[MACE-MPA-0+D3(BJ) (machine-learned potential)] alpha-quartz GeO₂: average volume per atom = 14 Å^3/atom [experiment: volume = 13.54 Å³/atom (298 K, diffraction)]
[r2SCAN+rVV10] trigonal Ca₃Hf₂PbO₉ (space group P3̄m1, #164): harmonic mean of the directional hole effective masses = 1.389 m₀
[rVV10] trigonal GeAlSbSe (space group P3m1, #156): electron band mass = 0.18 m₀
[SevenNet-l3i5 (machine-learned potential)] monoclinic LaTaO₄ (space group C2/c, #15): highest Γ-point phonon frequency of the simulation cell = 771.2 cm-1
[SG4] Zr2InZn6 (space group P6/mmm) (remark: without LO-TO splitting): highest phonon wavenumber at q = 0 (without LO–TO splitting) = 229 cm-1
[PBEsol] tetragonal CeCuOSe (space group P4/nmm, #129) (remark: without LO-TO splitting): highest phonon wavenumber at q = 0 (without LO–TO splitting) = 445 cm-1
[PET-MAD-S 1.6 (machine-learned potential)] tetragonal ordered Ga₀.₂Al₀.₈Sb (space group I4̄, #82) (remark: without LO-TO splitting): highest phonon wavenumber at q = 0 (without LO–TO splitting) = 307 cm-1
[PBEsol] orthorhombic Rb₂PbSb₂ (space group Ibam, #72) (remark: doubtful: the gap is so narrow that the bands may be inverted): electron band mass = 1.06 m₀
[PET-OMat-S (machine-learned potential)] trigonal ordered Cd₀.₇₅Hg₀.₂₅S₀.₅Te₀.₅ (space group P3m1, #156): enthalpy of formation = -0.4 eV atom⁻¹
[PET-OMat-S (machine-learned potential)] tetragonal VNb₂Mn₃ (space group P4/mmm, #123): average volume per atom = 14 Å^3/atom
[r2SCAN] orthorhombic B₂NP (space group Pmn2₁, #31): electron band mass = 0.47 m₀
[PBEsol] cubic TaIrGe (space group F4̄3m, #216): average volume per atom = 18 Å^3/atom